1. CdAlGaS4 in I-4, -1% biaxial strain in the (110) plane: MACE-MPA-0 (machine-learned potential) cell volume per atom 23.0 A^3/atom
2. monoclinic Li2ZrO3 in C2/c, -1% biaxial strain in the (001) plane: GGA-PBE cell volume per atom 10.2 A^3/atom
3. cubic K<sub>3</sub>NaO<sub>2</sub> in No. 224, pressurized to 4 GPa: r²SCAN cell parameter a 6.025 angstrom, calculated density 2.616 g/cm^3, average nearest-neighbor distance 2.609 angstrom, Na-site bond length averaged over the 4 nearest neighbours 2.609 angstrom
4. pyrite iridium(IV) oxide: PW91 calculated E<sub>gap</sub> 0.00 eV; vs expt.: IrO2 (rutile, P42/mnm): band gap 0 eV (metallic, no gap)
5. monoclinic Ta<sub>2</sub>PbS<sub>6</sub> in No. 12: PBE+D3(BJ) calculated density 7.078 g/cm^3, average nearest-neighbor distance 2.520 angstrom, cell parameter a 11.02 angstrom, b-axis lattice constant 3.226 angstrom, lattice constant c 10.29 angstrom, conventional-cell β 102.4 degrees
6. monoclinic GaInO<sub>3</sub> in No. 8: r2SCAN+D3(BJ) cell volume per atom 11.9 A^3/atom; vs expt.: GaInO3 (P63/mmc): volume 11.42 Å³/atom (diffraction)
7. GeSSe, 2D slab, -0.8% in-plane biaxial strain: HSE (remark: doubtful: the step to a band edge, which was taken from another method's bands, may not hold here) conduction band minimum below the vacuum level 5.22 eV
8. rhombohedral CoAlO<sub>3</sub> in No. 148: mBJ calculated E<sub>g</sub>^dir 3.887 eV
9. orthorhombic tridymite (SiO2) in C2221: GGA-PBEsol (remark: without LO-TO splitting) top zone-centre optical mode 1239 cm^-1; vs expt.: SiO2 (rutile (stishovite), P42/mnm): highest zone-centre phonon 967 cm⁻¹ (Raman scattering)
10. monoclinic ZrTiNi<sub>2</sub>Si<sub>4</sub> in No. 6, (010)-plane biaxial strain: +1.5%: DFT-LDA longest Ni–neighbour distance in the first coordination sphere 2.620 angstrom, strain perpendicular to the (010) plane -1.170 %
11. Ba2LaIrO6 in R-3: rSCAN net magnetic moment μ 0.20 Bohr magnetons per atom
12. antiperovskite Na<sub>3</sub>OCl, (111)-plane biaxial strain: +2%: GW (G0W0@PBEsol) calculated E<sub>gap</sub> 3.96 eV
13. LiPtInGa in F-43m, on the lattice of LiPtAgGa: GGA-PBE lowest optical phonon frequency at Γ (imaginary shown as negative) 131.1 cm^-1
14. GeSi2O6 in C2: PBE+D3(BJ) electron band mass 0.65 m0
15. monoclinic HgAlInTe<sub>2</sub>Se<sub>2</sub> in No. 5: GGA-PBE formation enthalpy -0.46 eV/atom
16. trigonal In<sub>2</sub>AlP<sub>3</sub> in No. 164: r²SCAN calculated E<sub>gap</sub> 0.00 eV
17. rhombohedral zinc metasilicate in No. 155: rigid-ion Morse (force field) (remark: without LO-TO splitting) top zone-centre optical mode 920 cm^-1
18. GeSi4C4Sn in Imm2, +1% biaxial strain in the (001) plane: GFN1-xTB (tight binding) density of states within about 0.2 eV of the Fermi energy 0.186 states/eV per atom, energy relative to the unstrained structure 2.067 meV per atom, average of the two in-plane principal stresses (tension taken as positive) 2.507 GPa
19. Ga4AlAs5 in Cm, +2% uniaxial strain along [010]: GFN1-xTB (tight binding) energy relative to the unstrained structure 2.058 meV per atom, stress along the uniaxial loading direction (positive for tension) 1.405 GPa
20. rhombohedral CeC<sub>3</sub>O<sub>6</sub>H<sub>3</sub> in No. 160, (0001)-plane biaxial strain: +2%: GGA-PBEsol (remark: doubtful) density of states within about 0.4 eV of the Fermi energy 0.501 states/eV per atom
21. tetragonal calcium zirconium trioxide in No. 140: rigid-ion Morse (force field) lowest optical phonon frequency at Γ (imaginary shown as negative) -167.3 cm^-1
22. orthorhombic cadmium metatitanate in No. 74: PBE+U calculated E<sub>g</sub>^dir 2.332 eV; vs expt.: CdTiO3 (Pnma): band gap 2.8 eV (powder, diffuse reflectance)
23. hexagonal AuAg<sub>3</sub>In<sub>2</sub> in No. 187, (0001)-plane biaxial strain: +1.2%: MACE-MPA-0 (machine-learned potential) cell volume per atom 20.1 A^3/atom
24. Mg2SSe in Cm: r²SCAN formation enthalpy -1.56 eV/atom